Computed values

With DFT-LDA, we obtain for Cs8Mg4Sb3AsI4 (P1) a cell volume per atom of 42.5 Å³ per atom.

Calculations on PtS2 (P-3m1) with PBE+D3(BJ) yield a cell volume per atom of 17.2 Å³ per atom. As measured, it has a volume of 18.26 Å³/atom (diffraction).

Calculations on ordered Sn0.5Si2Ge0.5N4 (Pm) with GGA-PBEsol yield a cell volume per atom of 11.7 Å³ per atom.

Calculations on PdPtAs4 (P-1) with GGA-PBEsol yield a cell volume per atom of 19.5 Å³ per atom.

Calculations on WMo (Imma) with r²SCAN yield a cell volume per atom of 15.8 Å³ per atom.

With GGA-PBE, we obtain for CoPdSi2 (P21) a cell volume per atom of 12.6 Å³ per atom.

With GGA-PBEsol, we obtain for FeCoB2 (Pmc21) a cell volume per atom of 7.6 Å³ per atom.

Calculations on Hf3AlN (Cmcm) with PET-OMAD-S (machine-learned potential) yield a cell volume per atom of 16.4 Å³ per atom.

With DFT-LDA, we obtain for Ca2GaTaO6 (I4/m) a cell volume per atom of 11.2 Å³ per atom.

With MACE-MPA-0 (machine-learned potential), we obtain for LiZn3 (P63/mmc) a cell volume per atom of 14.5 Å³ per atom.

Calculations on Pb4SSe2Te (Pmmm) with LAK yield a cell volume per atom of 32.0 Å³ per atom.

Calculations on Ba3SrTa2O9 (P-3m1) with PW91 yield a cell volume per atom of 16.0 Å³ per atom. Experimentally, Ba3SrTa2O9 (P63/mmc) has a volume of 16.34 Å³/atom (diffraction).